Computed values

AgIn2Sn2 [I4mm] | GGA-PBEsol | mean density of states in a window of roughly ±0.4 eV centred on E$_{F}$ 0.469 states/eV per atom
NiAg$_{3}$In$_{6}$ [No. 156], neutral vacancy on the In sublattice (next to 5 Ag and 6 In), simulation box of 30 atoms | r²SCAN | average nearest-neighbor outward relaxation at the defect site -0.078 Å | largest displacement magnitude among host-lattice atoms 0.184 Å
ScInSnF6 [P3] | vdW-DF-C09 | arithmetic mean of the Voigt and Reuss shear moduli 13.81 GPa | Young's modulus (Voigt–Reuss–Hill average) 35.72 GPa | elastic stiffness coefficient c$_{11}$ 65.64 GPa | elastic stiffness coefficient c$_{12}$ 41.18 GPa | elastic stiffness coefficient c$_{13}$ 15.28 GPa
Cd$_{2}$SSe [No. 25], Ga-on-Cd substitution (site 5 of 6), on 1 of 16 sublattice sites | r2SCAN-L (remark: doubtful: it includes the strain energy of another functional's geometry) | substitutional energy 0.9 eV
Zr$_{2}$TiPt$_{4}$Si$_{4}$ [No. 71] | HSE | calculated bandgap energy 0.0 eV
PtIn2 [Fm-3m], Al substituting for Pt, 1 in 8 | GGA-PBEsol | mean density of states in a window of roughly ±0.4 eV centred on E$_{F}$ 0.377 states/eV per atom
Zn$_{3}$Cd$_{2}$S$_{3}$Se$_{2}$ [No. 71] | MACE-MPA-0 (machine-learned potential) | E$_{form}$ -0.4 eV atom⁻¹
TiCo [No. 62] | HSE (remark: doubtful: it includes the strain energy of another functional's geometry) | E$_{form}$ -0.1 eV atom⁻¹ [expt.: TiCo (Pm-3m): formation enthalpy -82.6 kJ/mol, or -0.428 eV/atom (298 K, direct synthesis calorimetry)]
CoSnF$_{6}$ [No. 148] | PBEsol+DMFT | maximum PM-phase persistent d-shell moment 2.924 μB | max. d-shell μ$_{inst}$ 2.937 μB
Y$_{2}$CrMnO$_{6}$ [No. 14] | PET-OMat-S (machine-learned potential) (remark: not the ground state) | volume 11 Å3/atom
β-GaSe [No. 194], B-on-Se substitution, on 1 of 16 sublattice sites | vdW-DF (remark: doubtful: the moment doesn't fit the electron count, so bands are partly filled on this k-mesh) | cell spin magnetic moment 0.746 μB | largest atomic spin magnetic moment 0.105 μB
CsK3H4S2Se2 [P1] | GGA-PBEsol | strong-absorption onset (α = 10 μm⁻¹) 3.858 eV | reflectivity R(λ = 589 nm) 10.71 % | n(589 nm) 1.973 | imaginary refractive index (589 nm) 0.000 | n(193 nm) 1.977 | imaginary refractive index (193 nm) 0.662
Y$_{2}$Au [No. 62], (0 0 1) slab, 13.3 Å thick film | HISS (remark: doubtful: it includes the strain energy of another functional's geometry) | γ$_{surf}$ 1.2 J/m^2
Ag$_{2}$HgGeS$_{3}$Te [No. 8], P-on-Te substitution, on 1 of 4 sublattice sites | MS1 (remark: doubtful: the moment doesn't fit the electron count, so bands are partly filled on this k-mesh) | cell spin magnetic moment 0.883 μB | largest atomic spin magnetic moment 0.139 μB
Hf$_{2}$Ti$_{2}$Al$_{3}$ [No. 65], Zr-on-Hf substitution, on 1 of 8 sublattice sites | r2SCAN+D3(BJ)-ATM | mean density of states in a window of roughly ±0.4 eV centred on E$_{F}$ 0.549 states/eV per atom
Pb$_{2}$CdSSe$_{2}$ [No. 107] | LDA (remark: doubtful: it includes the strain energy of another functional's geometry) | E$_{form}$ -0.5 eV atom⁻¹
BaSrAl$_{4}$O$_{8}$ [No. 44] | HSE | calculated width of the largest electronic gap close to E$_{F}$ 6.150 eV | calculated highest occupied to lowest unoccupied eigenvalue gap 6.150 eV
MnAgAl$_{2}$ [No. 123], (1 1 0) slab, 3.9 Å thick film | MS-B86bl | spin polarisation near the Fermi level -39.19 % | largest atomic spin magnetic moment 3.633 μB
MgHg$_{2}$Zn$_{3}$Te$_{6}$ [No. 156], Al-on-Hg substitution (site 2 of 2), on 1 of 8 sublattice sites | r2SCAN+D3(BJ)-ATM (remark: doubtful) | substitutional energy 0.0 eV
HfZr$_{2}$S$_{2}$Te$_{2}$Se$_{2}$ [No. 8] | rev-vdW-DF2 (remark: doubtful: it includes the strain energy of another functional's geometry) | E$_{form}$ -1.3 eV atom⁻¹
PtNi3Si5 [P3m1], Pd substituting for Ni (next to 1 Pt and 7 Si), 1 in 12 | mBEEF | mean density of states in a window of roughly ±0.4 eV centred on E$_{F}$ 0.290 states/eV per atom
La$_{3}$SnSb$_{2}$ [No. 71], neutral vacancy on the Sn sublattice, 30-atom supercell, elemental reference states | MACE-MPA-0 (machine-learned potential) | E$_{form}$ 0.8 eV
HfS$_{2}$ [No. 227] | GGA-PBEsol | E$_{form}$ -1.6 eV atom⁻¹
AgVO$_{3}$ [No. 1] | PBEsol+DMFT | maximum PM-phase persistent d-shell moment 0.071 μB | max. d-shell μ$_{inst}$ 1.488 μB
Y8Ge5S [I-4], As substituting for Ge (site 2 of 2), 1 in 10 | r²SCAN | substitutional energy -1.0 eV
Re$_{4}$Al$_{11}$ [No. 2], neutral antisite Re on the Al sublattice (site 5 of 6), simulation box of 30 atoms | HSE | mean density of states in a window of roughly ±0.4 eV centred on E$_{F}$ 0.177 states/eV per atom
VHfTaO6 [P42nm] | GGA-PBEsol | mean density of states in a window of roughly ±0.4 eV centred on E$_{F}$ 0.374 states/eV per atom | spin polarisation near the Fermi level 99.81 % | arithmetic mean of the Voigt and Reuss shear moduli 97.52 GPa | Young's modulus (Voigt–Reuss–Hill average) 255.6 GPa | elastic stiffness coefficient c$_{11}$ 287.4 GPa | elastic stiffness coefficient c$_{12}$ 205.2 GPa
Fr$_{2}$PdBr$_{6}$ [No. 225], neutral vacancy on the Fr sublattice, 36-atom supercell, elemental reference states | GGA-PBEsol | E$_{form}$ 4.9 eV
CaBiO$_{2}$I [No. 107], (1 0 0) slab, 4.0 Å thick film | TASK | calculated minimum direct band gap 3.685 eV
HfCoSn [No. 190], neutral antisite Sn on the Co sublattice (9-fold site), simulation box of 36 atoms | optB86b-vdW | mean density of states in a window of roughly ±0.4 eV centred on E$_{F}$ 0.521 states/eV per atom
Na$_{2}$AgI$_{2}$Cl [No. 71] | HSE | calculated bandgap energy 3.1 eV
Li$_{2}$HgBr$_{4}$ [No. 111], Sb-on-Hg substitution, on 1 of 4 sublattice sites | PBEsol+D3(BJ) (remark: doubtful: it includes the strain energy of another functional's geometry) | substitutional energy 1.8 eV